DFT results

Cu5Sc in F-43m, no. 216
functional: r2SCAN meta-GGA
V/N: 13 A^3/atom

Al7Pt in Fmmm, no. 69
functional: r2SCAN meta-GGA
V/N: 15 A^3/atom

TiLa2MgO6 in C2/m, no. 12, uniaxially strained by -1.2% along [001]
functional: r2SCAN meta-GGA
V/N: 12 A^3/atom
lab value: unstrained TiLa2MgO6 (P21/c): volume = 12.10 Å³/atom (diffraction)

ordered YNi2Sn0.5Si1.5 in Amm2, no. 38
functional: r2SCAN meta-GGA
V/N: 16 A^3/atom

ordered AlP0.8As0.2 in R3m, no. 160
functional: r2SCAN meta-GGA
V/N: 21 A^3/atom

In2CdO4 in P-42m, no. 111
functional: r2SCAN meta-GGA
V/N: 17 A^3/atom
lab value: In2CdO4 (Fd-3m): volume = 13.75 Å³/atom (diffraction)

AlAu2 in C2/m, no. 12
functional: r2SCAN meta-GGA
V/N: 17 A^3/atom

AlCu2La in P6_3/mmc, no. 194
functional: PET-OMat-S (machine-learned potential)
V/N: 20 A^3/atom